Simulation summary

With r2SCANh, we obtain for sillenite Bi12TiO20 a calculated E_g^dir of 3.98 eV, a calculated band-gap energy (incl. SOC) of 3.26 eV, a theoretical density of 9.01 g/cm³ and a formation energy with respect to competing phases of -7 meV/atom. Measurements on it find a band gap of 3.1 eV (optical absorption edge) and a density of 9.1 g/cm³ (sillenite, single crystal, pycnometry).

Calculations on Y2ZrN3 (space group C2/m) (spin-orbit: if heavy) with r2SCAN with the coupling to phonons yield a linear specific heat coefficient γ_el (r2SCAN, incl. any SOC correction) of 3.63 mJ/(mol K²).

Calculations on FeCo4Ni7 (space group P4/mmm) with DFT (r2SCAN) yield a total magnetic moment per atom of 1.29 μ_B/atom.

With r2SCAN's bands fitted to HSE06's (with spin-orbit coupling), we obtain for AgInTeSe (space group I2_12_12_1) (temperature: 600, bands: hse06, carriers: electrons, doping: 19) an input bandgap (HSE06+SOC) of 0.81 eV.